First-principles data

1. PdAu12Ag3 (space group P4/mmm), neutral Ag-on-Au antisite (site 4 of 5), 32-atom cell, from the pure elements: SCAN (remark: doubtful: it includes the strain energy of another functional's geometry) defect formation enthalpy ΔH_f -0.12 eV
2. Mn2ZnC (space group No. 194), (10-10)-oriented surface, 4.9 Å slab: r2SCAN meta-GGA WF 4.21 eV
3. MgCd3STe3 (space group P3m1): DFT (PBEsol) formation energy per atom -0.57 eV atom⁻¹
4. WMo2S3Te3 (space group No. 8), two-dimensional (2D) nanosheet, 1 layer thick: r2SCAN+D3(BJ) harmonic mean of the directional hole effective masses 3.909 mₑ
5. Ta2AuAl (space group P4mm), (110) surface, 6.0 Å film: r2SCAN+SOC (remark: doubtful: it includes the strain energy of another functional's geometry) γ_surf 2.08 J m⁻²
6. CaRuSn (space group No. 129), (100)-oriented surface, 6.8 Å slab: HISS density of electronic states g(E) within roughly 0.2 eV on either side of the Fermi level 0.389 states/eV per atom
7. In6Ga2Bi (space group No. 12), (100)-oriented surface, 9.6 Å slab: WC theoretical bandgap 0.00 eV
8. Ti2Pd3In (space group No. 164), Au replacing Pd (next to 1 In, 6 Pd and 7 Ti), site fraction 1/18: DFT (PBEsol) density of electronic states g(E) within roughly 0.4 eV on either side of the Fermi level 0.934 states/eV per atom
9. CaPtP (space group No. 26), neutral vacant Pt site (site 1 of 2), 24 atoms per supercell, pure elements as reference: DFT-LDA (remark: doubtful: it includes the strain energy of another functional's geometry) defect formation enthalpy ΔH_f 2.49 eV
10. ordered PtNiGe1.25Si0.75 (space group No. 8), neutral vacant Ge site (site 3 of 4), periodic cell with 32 atoms: HISS density of electronic states g(E) within roughly 0.4 eV on either side of the Fermi level 0.217 states/eV per atom
11. stannite copper cadmium tin selenide (space group No. 121), Ta replacing Sn, site fraction 1/4: r2SCAN+rVV10 energy of substitution 0.16 eV
12. Zr6PdSe2 (space group P-62m): r2SCAN meta-GGA mean atomic volume 20.1 Å3/atom
13. SrCa2Al (space group No. 123), neutral vacant Sr site, 32 atoms per supercell, pure elements as reference: r2SCAN meta-GGA defect formation enthalpy ΔH_f 0.76 eV
14. Sn3AsTe2 (space group I4/mmm): LDA (VWN) (remark: doubtful) density of electronic states g(E) within roughly 0.2 eV on either side of the Fermi level 0.460 states/eV per atom
15. CaPd2InGa, slab model of the (100) surface, ~9 Å thick, indexed on the ordered crystal's axes, outermost Ga replaced by Al: DFT (PBEsol) density of electronic states g(E) within roughly 0.2 eV on either side of the Fermi level 0.506 states/eV per atom
16. MgLa2IrO6 (space group P21/c), (010) surface, 8.4 Å film: DFT (PBEsol) density of electronic states g(E) within roughly 0.2 eV on either side of the Fermi level 0.367 states/eV per atom, degree of spin polarisation around E_F -69.48 %, highest spin moment of any atom 0.465 μB
17. Ti4SnPN2 (space group No. 187): DFT (PBEsol) density of electronic states g(E) within roughly 0.4 eV on either side of the Fermi level 0.521 states/eV per atom
18. NiSiP2 (space group No. 156), (11-20)-oriented surface, 6.9 Å slab: r2SCAN meta-GGA ⟨d_NN⟩ 2.178 Å, film thickness (nucleus to nucleus) 5.715 Å, shortest interatomic contact 2.119 Å
19. FeSi2 (space group P4/mmm), (110) surface, 7.6 Å film: DFT (PBEsol) WF 4.93 eV; vs experimental value: FeSi2 (Cmce): work function 4.7 eV (film, ultraviolet photoelectron spectroscopy)
20. Ga5AlP2As4 (space group No. 25): r2SCAN meta-GGA theoretical maximum gap around the Fermi energy 1.576 eV, theoretical HOMO-LUMO gap 1.576 eV
21. PdCuGa, slab model of the (100) surface, ~8 Å thick, outermost Cu replaced by Li: DFT (PBEsol) WF 3.66 eV
22. BaOsBiO6 (space group No. 149), neutral F in an interstitial position, 27 atoms per supercell, pure elements as reference: DFT (PBEsol) defect formation enthalpy ΔH_f -2.76 eV
23. KTcO3 (space group No. 11): BEEF-vdW (remark: doubtful: it includes the strain energy of another functional's geometry) formation energy per atom -1.69 eV atom⁻¹
24. HfZrNb4Mo2B8 (space group P2/m): r2SCAN meta-GGA mean bond length at the Zr site for 6-fold coordination 2.395 Å, mean bond length at the Hf site for 6-fold coordination 2.385 Å
25. Ca2Ti3O8 (space group C2/m), (110) surface, 10.4 Å film: r2SCAN meta-GGA theoretical bandgap 3.36 eV
26. K2MnI5 (space group I4mm), (100) surface, 8.3 Å film: HISS ionization potential (IP) 6.87 eV
27. Ti3InN (space group No. 166), B replacing N, site fraction 1/7: HSE06 hybrid DFT theoretical HOMO-LUMO gap 0.000 eV
28. Sr3Lu4O9 (space group No. 146), Zr replacing Lu (site 3 of 4), site fraction 1/8: DFT (PBEsol) total magnetic moment per cell 1 μB, highest spin moment of any atom 0.056 μB
29. ordered GeTe0.25Se0.75 (space group No. 166): HSE06 hybrid DFT (remark: doubtful: it includes the strain energy of another functional's geometry) enthalpy of mixing ΔH_mix from the R-3m end members GeTe and GeSe 4.535 meV/atom
30. SrGeSe3 (space group No. 12), (001)-oriented surface, 14.1 Å slab: r2SCAN meta-GGA theoretical bandgap 1.79 eV
31. Sc4Zr5 (space group I4/mmm): DFT (PBEsol) mean atomic volume 22.6 Å3/atom
32. SrO2 (space group Immm), (001) surface, 9.7 Å film: DFT (PBEsol) E_vac − E_CBM 1.60 eV